Simulation summary

We ran DFT (r2SCAN) on Zr3N4 (Pnma) and found that its theoretical VBM–CBM gap is 0.20 eV. In experiments on Zr3N4 (Pnma), the band gap is 1.8 eV (optical absorption). When RbCdBr3 (P6_3/mmc) is calculated with hybrid DFT (HSE06), the theoretical VBM–CBM gap is 3.97 eV. When MoSI (F-43m) is calculated with HSE06 with spin-orbit coupling, the theoretical VBM–CBM gap is 1.71 eV. When PbHfO4 (P2_12_12) is calculated with DFT (r2SCAN), the theoretical VBM–CBM gap is 1.82 eV. We ran hybrid DFT (HSE06) on CsInSn2Se6 (P1) and found that its theoretical VBM–CBM gap is 2.24 eV. In the lab, CsInSn2Se6 (trigonal) shows a band gap of 1.78 eV. We ran DFT (r2SCAN) on LiIrB (Fddd) and found that its theoretical VBM–CBM gap is 0.00 eV. We ran hybrid DFT (HSE06) on CaCdSb2 (P21/m) and found that its theoretical VBM–CBM gap is 0.00 eV. When CaRe2O6 (Pmc21) is calculated with DFT (r2SCAN), the theoretical VBM–CBM gap is 0.00 eV. When cinnabar-type HgSe is calculated with hybrid DFT (HSE06), the theoretical VBM–CBM gap is 1.42 eV. Experimentally, HgSe (F-43m) has a band gap of 0.0 eV (zero-gap material). We ran HSE06 with spin-orbit coupling on Rb2PdI6 (Fm-3m) and found that its theoretical VBM–CBM gap is 0.48 eV. We ran DFT (r2SCAN) on YWO4Cl (C2/m) and found that its theoretical VBM–CBM gap is 3.65 eV. When Zr2P2TeS (P4mm) (no spin) is calculated with DFT (r2SCAN), the theoretical VBM–CBM gap is 0.00 eV. When KNaSiF6 (Pna2_1) (start: r²SCAN) is calculated with GW (G₀W₀@r2SCAN), the theoretical VBM–CBM gap is 12.67 eV. When Ca2La2BeN4 (I4/mmm) is calculated with hybrid DFT (HSE06), the theoretical VBM–CBM gap is 1.13 eV. We ran hybrid DFT (HSE06) on InIr3S6 (Pc) and found that its theoretical VBM–CBM gap is 1.80 eV. We ran hybrid DFT (HSE06) on Mg4P2Te (R-3m) and found that its theoretical VBM–CBM gap is 1.71 eV.